Simulation summary

crystal & symmetry & system & theory & remark & result & experimental value \\
\hline
L12 Pt$_3$Y & - & - & r²SCAN & - & calculated density 16.28 g cm⁻³; cohesive energy per atom 6.35 eV per atom; electronic density of states at the Fermi level N(E$_F$) 0.719 per eV per atom & - \\
BeIr$_2$YSi & I4mm, #107 & - & PBEsol & - & volume per atom 15 Å³/atom & - \\
Cd$_2$CaTeO$_6$ & P2$_1$/c, #14 & - & G0W0@r²SCAN (with r²SCAN's spin-orbit coupling added) & - & theoretical E$_g$^dir (G0W0+SOC) 3.86 eV; theoretical G₀W₀+SOC gap difference E$_g$(direct) − E$_g$(fundamental) 0.00 eV & - \\
Pt3Al5Si & P3m1 & - & r²SCAN & - & integrated solar absorptance A$_{sol}$ of an optically flat surface 22 %; negative of the ratio of the real to the imaginary part of the permittivity at 633 nm 3.38; reflectance (633 nm) 87 %; luminous transmittance in daylight (10 nm film) 60 %; variation of reflectance R with polarisation at 633 nm 2 points; ratio of the second-largest to the largest principal plasma energy 1 & - \\
CeLi$_2$P$_2$ & P$\bar{3}$m1, #164 & temperature: 600, doping: 21 & scattering in proportion to the density of states in r²SCAN with spin-orbit coupling & - & n-type Seebeck coefficient S (n = 10²¹ cm⁻³, T = 600 K, τ⁻¹ ∝ DOS) -426 μV/K; Seebeck coefficient at 600 K and a hole concentration of 10²¹ cm⁻³ with a scattering rate proportional to the density of states 192 μV/K & - \\
GaScH & Cmcm, #63 & - & a learned potential, harmonic, on a structure that the potential relaxed and DFT didn't & - & lowest Γ-point optical phonon frequency from a machine-learned potential (negative if imaginary) 96 cm-1; highest zone-centre mode wavenumber from an ML force field neglecting LO/TO splitting 1221 cm-1; lowest phonon frequency at cell-doubling wavevectors from a machine-learning potential (negative if imaginary) -31 cm-1; largest imaginary phonon frequency from a machine-learning potential (given as negative, 0 if none) -33 cm-1; highest phonon wavenumber calculated with a machine-learning force field 1238 cm-1 & - \\
lutetium oxyiodide & Pmmn, #59 & - & r²SCAN+D4 & - & theoretical VBM–CBM gap 3.7 eV & - \\
NaKTe & Pnma, #62 & - & a learned potential, Reuss's bound at 300 K, on a structure that the potential relaxed and DFT didn't & - & MLIP-predicted bulk modulus (Reuss average) at 300 K 18.3 GPa & - \\
cesium lead trifluoride & R3c, #161 & - & r²SCAN & - & clamped-ion permittivity ε$_∞$ computed with the r2SCAN functional 2.83 & - \\
Pb2DySbO6 & R3 & - & r²SCAN & 4f moments left out & magnetization M 0.0 μ_B/atom & - \\
AlCuNbZr$_3$ & C2, #5 & - & PBE & - & volume per atom 19 Å³/atom & - \\
scheelite-type lithium scandium tetrafluoride & - & - & r²SCAN & - & total (electronic + ionic) dielectric constant 10 & - \\
ZnPdMg$_2$ & Fm$\bar{3}$m, #225 & - & PBEsol & - & magnetization M 0.0 μ_B/atom & - \\
hafnium disulphide & P4$_2$/mnm, #136 & - & derived from perturbation theory for the dielectric response (r²SCAN) & - & highest principal index of refraction 3.22; largest principal component of the Born dynamical charge on hafnium 7.53 e & - \\
potassium iodate & I$\bar{4}$2m, #121 & - & r²SCAN & - & volume per atom 18 Å³/atom & KIO3 (P1): volume = 17.76 Å³/atom (diffraction) \\
barium antimonate & P$\bar{3}$1m, #162 & - & HSE06 & - & theoretical VBM–CBM gap 4.9 eV & - \\
Ca3Zr2Ta2O12 & R3 & - & HSE06 & - & theoretical smallest valence-to-conduction band separation at the same k-point 5.04 eV; calculated density 5.69 g cm⁻³ & - \\
AlPmSr$_2$O$_5$ & P4mm, #99 & - & PBEsol, fully quasi-harmonic & - & mean linear thermal expansion coefficient at 300 K (full QHA, PBEsol) 12.4 10⁻⁶/K & - \\
CaHfH$_{12}$P$_6$O$_{12}$ & R$\bar{3}$, #148 & - & r²SCAN & - & magnetization M 0.0 μ_B/atom & - \\
zinc titanium nitride & I$\bar{4}$2d, #122 & - & r²SCAN & - & m$_e$* 0.75 m0 & - \\
NbNS & P2$_1$/m, #11 & - & r²SCAN+rVV10 & - & total (electronic + ionic) dielectric constant 58 & - \\
BiAuSr & P6$_3$mc, #186 & - & PBEsol & - & Allen–Dynes logarithmic average frequency 7.2 meV; λ × mean-squared phonon energy 7 meV² & - \\
thallium bismuth sulfide & R3m, #160 & gap: HSE06, wavelength: 589, thickness: 500 & r²SCAN+rVV10 & - & theoretical Kane energy at the minimum direct band gap 1.09 eV & - \\
AlGa$_2$Re & P4$_2$/mnm, #136 & - & r²SCAN, from the Fermi surface & - & mean plasma frequency 1.82 eV & - \\